DFT results

Crystal, Space group, System, Method, Result, lab value
GaAlN2, R3m, -, GGA-PBEsol, lattice constant a 3.138 Å; lattice constant c 15.37 Å; density 4.741 g/cm³; mean distance to the nearest neighbour 1.905 Å; shortest distance from Ga to its first shell of neighbours 1.935 Å; longest distance from Ga to its first shell of neighbours 1.957 Å, -
Al4Se3Te3, P2/m, +0.5% biaxial strain in the (001) plane, PBE+D3(BJ), lattice constant a 6.664 Å; lattice constant b 3.783 Å; lattice constant c 9.615 Å; density 4.986 g/cm³; mean distance to the nearest neighbour 2.578 Å; shortest distance from Se to its first shell of neighbours 2.452 Å, -
ZrMn6Sn4Ge2, P6/mmm, -, GGA-PBE, lattice constant a 5.348 Å; lattice constant c 8.607 Å, -
LaIr3Si2, P6/mmm, (0001)-plane biaxial strain: -2%, GGA-PBE, lattice constant a 5.544 Å; lattice constant c 3.744 Å; density 12.86 g/cm³; mean distance to the nearest neighbour 2.586 Å; shortest distance from La to its first shell of neighbours 3.201 Å; longest distance from La to its first shell of neighbours 3.744 Å, -
Tm5Ni6Cd11, Cmmm, -, GGA-PBE, lattice constant a 14.79 Å; lattice constant b 14.87 Å; lattice constant c 4.000 Å, -
rock salt YN, Fm-3m, -, GGA-PBEsol, lattice constant a 4.856 Å; density 5.968 g/cm³; mean distance to the nearest neighbour 2.428 Å; shortest distance from N to its first shell of neighbours 2.428 Å; longest distance from N to its first shell of neighbours 2.428 Å, "a = 4.894 Å (diffraction), density 5.9 g/cm³"
GeSi3, Pmma, -, r²SCAN, lattice constant a 3.883 Å; lattice constant b 7.769 Å; lattice constant c 5.493 Å; density 3.144 g/cm³; mean distance to the nearest neighbour 2.367 Å, -
KLiO8Br2, R-3m, at 5 GPa, GGA-PBEsol, lattice constant a 5.312 Å; lattice constant c 18.50 Å; density 3.679 g/cm³; mean distance to the nearest neighbour 1.763 Å; mean distance from the Br site to its 4 nearest neighbours 1.634 Å, -
Ni2SeO6, P42/mnm, -, PBE+U, lattice constant a 4.534 Å; lattice constant c 8.801 Å, -
ordered GeS0.5Se0.5, P21/m, -, rev-vdW-DF2, lattice constant a 4.359 Å; lattice constant b 3.786 Å; lattice constant c 10.74 Å; density 4.801 g/cm³; mean distance to the nearest neighbour 2.495 Å; β of the conventional cell 90.76 °, -
CuGeSb2Te5, P3m1, -0.5% uniaxial strain along [1-100], rev-vdW-DF2, lattice constant a 4.179 Å; lattice constant c 16.69 Å; density 6.665 g/cm³; mean distance to the nearest neighbour 2.900 Å; shortest distance from Ge to its first shell of neighbours 2.933 Å; longest distance from Ge to its first shell of neighbours 2.997 Å, -
beta-PbO2, P42/mnm, -, GGA-PBE, lattice constant a 5.082 Å; lattice constant c 3.448 Å; density 8.919 g/cm³; mean distance to the nearest neighbour 2.209 Å, "a = 4.946, c = 3.379 Å (rutile), density 9375 kg/m³ (tetragonal, 293 K)"
RuCu9Al2, P-3m1, at 10 gigapascals, r²SCAN, lattice constant a 4.020 Å; lattice constant c 9.845 Å; density 8.761 g/cm³; mean distance to the nearest neighbour 2.429 Å; shortest distance from Cu to its first shell of neighbours 2.405 Å; longest distance from Cu to its first shell of neighbours 2.848 Å, -
TiMoTe4, P-6m2, -, rev-vdW-DF2, lattice constant a 3.624 Å; lattice constant c 13.77 Å; density 6.937 g/cm³; mean distance to the nearest neighbour 2.756 Å, -
shandite-type Co3In2S2, -, -, GGA-PBEsol, lattice constant a 5.237 Å; lattice constant c 13.38 Å; density 7.375 g/cm³; mean distance to the nearest neighbour 2.279 Å, "a = 5.313, c = 13.652 Å (298 K, neutron powder diffraction)"
KSrCO3F, P-6m2, -0.75% strain applied along the [0001] axis, GGA-PBEsol, lattice constant a 5.243 Å; lattice constant c 4.660 Å; density 3.079 g/cm³; mean distance to the nearest neighbour 1.822 Å; shortest distance from O to its first shell of neighbours 1.298 Å; longest distance from O to its first shell of neighbours 1.298 Å, "unstrained KSrCO3F (P-6m2): a = 5.26, c = 4.696 Å"